According to SevenNet-l3i5 (machine-learned potential), LuRu2 (space group Fd-3m, #227) (remark: without LO-TO splitting) has a highest optical phonon frequency at Γ of 298 cm-1. According to optB88-vdW, TiAg2 (space group P4/nmm, #129) (remark: doubtful) has a DOS within ~0.2 eV of E_F of 0.492 states/eV per atom. According to PBEsol, KCuH2 (space group C2/m, #12) (uniaxial [001] strain of +1%) (remark: without LO-TO splitting) has a highest optical phonon frequency at Γ of 1384 cm-1. According to LDA, Ca2Co2BSi (space group Immm, #71) (-1% equibiaxial strain in (100)) has a mean atomic volume of 16.7 Å³/atom. At the SG4 level, Zn2InGa (space group P4/mmm, #123) (remark: without LO-TO splitting) shows a highest optical phonon frequency at Γ of 157 cm-1. At the r2SCAN level, BaSrSe2O6 (space group R-3, #148) (uniaxial [1-100] strain of +1.5%) (remark: without LO-TO splitting) shows a highest optical phonon frequency at Γ of 792 cm-1. At the PBEsol level, MoO2 (space group P42/mnm, #136) (in the unit cell of VO2) shows a DOS within ~0.2 eV of E_F of 0.517 states/eV per atom. According to LAK, CsAlSe3 (space group Cc) (+0.8% biaxial strain in the (001) plane) has a computed direct gap E_g,dir of 2.466 eV. According to HSE06, Cs2HgGeSe4 (space group I-42m, #121) (uniaxial strain ∥ [110]: -3.6%, transverse dimensions constant) has a computed energy gap of 2.51 eV. According to PET-MAD-S 1.6 (machine-learned potential), Re3Al2Si4 (space group C2, #5) has a ΔE_f of -0.37 eV/atom. At the LDA level, NiCuAs (space group F-43m, #216) shows a DOS within ~0.2 eV of E_F of 0.531 states/eV per atom and an average Fermi velocity of 6.905 10⁵ m/s. According to PBEsol, Na2AgAuSe2 (space group P-6m2, #187) has a DOS within ~0.2 eV of E_F of 0.039 states/eV per atom. At the r2SCAN level, spinel MgV2O4 (space group Fd-3m) (-1.6% uniaxial strain along [001]) (remark: not the ground state) shows a mean atomic volume of 10.6 Å³/atom. Measurements on unstrained MgV2O4 (Fd-3m) find a volume of 10.66 Å³/atom (diffraction). According to HSE06+D3, C2N2 (space group Pbca) has a mean atomic volume of 17.4 Å³/atom. At the AM05 level, Pt4Pd6LiCu (space group I4/mmm, #139) shows a DOS within ~0.4 eV of E_F of 1.307 states/eV per atom. At the N12 level, MgNiO2 (space group Pmmm, #47) shows a computed energy gap of 0.83 eV. According to MACE-MPA-0 (machine-learned potential), Pb2ZrTiO6 (space group Pm) (remark: doubtful: it relaxed to a cell whose proportions differ from the given one's by over 8%) has a mean atomic volume of 17.9 Å³/atom. According to PBEsol, SrIn2 (space group P4/nmm, #129) has a mean atomic volume of 30.3 Å³/atom. According to HSE06, CaC2N2Se2 (space group C2/c, #15) (uniaxial [010] strain of +3.6%) has a softest optical mode frequency at q = 0 (negative if unstable) of 43.03 cm-1. At the r2SCAN level, Sc4Ge2Br3Cl (space group Cm, #8) shows a DOS within ~0.2 eV of E_F of 0.108 states/eV per atom. At the LDA level, Cs2RuO2Cl4 (space group I4/mmm) shows an orientationally averaged effective hole mass (harmonic average) of 2.541 m_e. At the LDA level, KLiTa2O6 (space group Pmm2, #25) shows a computed energy gap of 2.10 eV. According to rev-vdW-DF2, Si2Al (space group P4/mmm, #123) has a DOS within ~0.2 eV of E_F of 0.404 states/eV per atom and an average Fermi velocity of 10.13 10⁵ m/s. At the HSEsol level, Ru2CoAl3 (space group P-3m1, #164) shows a DOS within ~0.2 eV of E_F of 0.299 states/eV per atom. According to HSEsol, TaAu (space group Cmmm, #65) has a DOS within ~0.4 eV of E_F of 0.531 states/eV per atom. At the PBEsol level, In3Sc2Au2Zn (space group P-4m2, #115) shows a softest optical mode frequency at q = 0 (negative if unstable) of 52.03 cm-1. According to SCAN, Mg3HgS4 (space group Cmmm) (remark: doubtful) has an orientationally averaged effective hole mass (harmonic average) of 0.486 m_e. At the r2SCAN level, Ba3Pd3Zn3GaSi2 (space group Cm, #8) shows a ΔE_f of -0.52 eV/atom. At the HSE06 level, Nb2Cr3Mo (space group R-3m, #166) (+1% equibiaxial strain in (0001)) (remark: without LO-TO splitting) shows a highest optical phonon frequency at Γ of 393 cm-1. At the PBEsol level, ScRuNiSn (space group F-43m) shows a bulk modulus K of 164 GPa. According to PET-MAD-S 1.6 (machine-learned potential), α-Zn2V2O7 (space group C2/c, #15) has a mean atomic volume of 13.1 Å³/atom. In experiments on Zn2V2O7 (C2/m), the volume is 12.71 Å³/atom (diffraction). According to r2SCAN, Li3SbSe3S (space group Cm, #8) has a ΔE_f of -0.93 eV/atom.